Calculated properties

Within PBEsol, tetragonal I1 O2 P1 Th2 (P4mm) is found to have an elastic constant C13 of 23.93 GPa, an elastic constant C33 of 49.70 GPa, an elastic constant C44 of 33.32 GPa, a Poisson's ratio (Hill average) of 0.164, a longitudinal speed of sound in a polycrystal of 3.520 km/s and a transverse speed of sound in a polycrystal of 2.232 km/s.
InAl2Sb3 (P3m1) was studied in r2SCAN, where its elastic constant C13 equals 27.39 GPa, its elastic constant C33 equals 101.4 GPa, its elastic constant C44 equals 25.30 GPa, its Poisson's ratio (Hill average) equals 0.267, its Vickers hardness (empirical estimate) equals 4.317 GPa and its longitudinal speed of sound in a polycrystal equals 4.364 km/s.
Within LDA, Al4Se3S (P3m1) is found to have an elastic constant C13 of 10.89 GPa, an elastic constant C33 of 33.38 GPa and an elastic constant C44 of 8.39 GPa.
Within PBEsol, δ′-NbN is found to have an elastic constant C13 of 182.1 GPa, an elastic constant C33 of 660.9 GPa, an elastic constant C44 of 213.1 GPa, a Poisson's ratio (Hill average) of 0.246, a longitudinal speed of sound in a polycrystal of 8.551 km/s and a transverse speed of sound in a polycrystal of 4.965 km/s. In experiments on NbN (hexagonal epsilon-NbN, P63/mmc), the Poisson's ratio is 0.272 (ceramic, 300 K, ultrasonic interferometry), the longitudinal speed of sound is 8.77 km/s (ceramic, 300 K, ultrasonic interferometry) and the transverse speed of sound is 4.91 km/s (ceramic, 300 K, ultrasonic interferometry).